{"formula": "wurtz-stannite Ag2CdGeS4", "xc": "HSE", "computed band gap [eV]": 1.8, "experimental value": "Ag2CdGeS4 (orthorhombic, Pna2_1, Pna21): band gap 2.32 eV"}
{"formula": "Pb15TiO17", "sg": "Pmm2", "xc": "G0W0 with spin-orbit coupling", "computed band gap [eV]": 2.1}
{"formula": "KSn3As3", "sg": "Pnma", "xc": "DD-r2SCANH with spin-orbit coupling", "computed band gap [eV]": 0.9}
{"formula": "BaV4O9", "sg": "P2/c", "xc": "r2SCAN+U", "computed band gap [eV]": 1.1}
{"formula": "HgZn2Te2S", "sg": "Cmc21", "xc": "G0W0 with spin-orbit coupling", "computed band gap [eV]": 1.6}
{"formula": "Ba2NiWO6 (barium nickel tungstate)", "sg": "Fm-3m", "xc": "HSE", "computed band gap [eV]": 4.5, "experimental value": "band gap 3.2 eV (powder, UV-visible diffuse reflectance)"}
{"formula": "Ga2SiS", "sg": "I-42d", "xc": "HSE", "computed band gap [eV]": 2.1}
{"formula": "La3SiTe2", "sg": "Fddd", "xc": "r2SCAN+rVV10", "computed band gap [eV]": 0.0}
{"formula": "BaZnOS (barium zinc oxysulfide)", "sg": "Cmcm", "xc": "HSE", "computed band gap [eV]": 3.4, "experimental value": "optical gap 3.9 eV (give or take 0.3, at an unstated temperature, by diffuse-reflectance spectroscopy)"}
{"formula": "Sc2IrO6", "sg": "P321", "xc": "r²SCAN", "computed band gap [eV]": 0.8}
{"formula": "Mg2CdTeSe2", "sg": "Cmc21", "xc": "HSE", "computed band gap [eV]": 2.8}
{"formula": "Cs2Ni2RhSe4", "sg": "C2/m", "xc": "HSE", "computed band gap [eV]": 1.4}